First-principles data

CClSb (space group I4mm) by revTPSS => computed E$_{g}$^dir 2.627 eV
cadmium metastannate (space group R$\bar{3}$c), +2% biaxial strain in the (0001) plane by PBEsol => computed E$_{g}$^dir 0.544 eV [lab value: unstrained CdSnO3 (Pnma): band gap 3.0 eV (powder)]
HgPbTe$_{2}$ (space group P6$_{3}$mc) by PBE0 => computed E$_{g}$^dir 1.793 eV
CB$_{4}$Cl$_{6}$O (space group R3m), at 2 GPa by TASK => computed E$_{g}$^dir 5.176 eV
3R-molybdenum(IV) sulfide, +1.5% shear strain between [1-100] and [0001] by LDA => computed E$_{g}$^dir 1.780 eV
AlGaS2Se (space group Cmc21), -1.6% biaxial strain in the (010) plane by vdW-DF-cx => computed E$_{g}$^dir 2.538 eV
Ba$_{3}$As$_{2}$S$_{8}$ (space group P$\bar{3}$m1), -1.5% biaxial strain in the (0001) plane by mBJ => computed E$_{g}$^dir 2.069 eV
Zr$_{4}$Rh$_{4}$SbAs$_{3}$ (space group P$\bar{4}$3m), -2.25% uniaxial strain along [001] by HSE06 => computed E$_{g}$^dir 1.644 eV, hole effective mass (harmonic mean over directions) 0.331 mₑ, E$_{strain}$ 4.968 meV atom⁻¹, σ$_{uniaxial}$ (tensile > 0) -3.695 GPa